CsCl-type ruthenium aluminide; r2SCAN meta-GGA; formation energy: -0.7 eV/atom [experiment: formation enthalpy -109 kJ/mol (calorimetry)]
Cs3NaI4 in Pm-3m, no. 221; DFT (PBEsol); formation energy: -1.6 eV/atom
NbCo2Cu in P4/mmm, no. 123; DFT (PBEsol); formation energy: 0.0 eV/atom
δ-Pd2Al3; PET-OMAD-S (machine-learned potential); formation energy: -0.8 eV/atom
CdCS3 in R-3c; DFT (PBEsol); formation energy: 0.0 eV/atom
purple plague (AuAl2) in Fm-3m; DFT (PBEsol); formation energy: -0.4 eV/atom [experiment: formation enthalpy -30.2 kcal/mol (298 K)]
TiVC2 in P-4m2; DFT (PBEsol); formation energy: 0.0 eV/atom
Sn3PbTe4 in Pm-3m, no. 221; r2SCAN meta-GGA (remark: doubtful: it includes the strain energy of another functional's geometry); formation energy: -0.3 eV/atom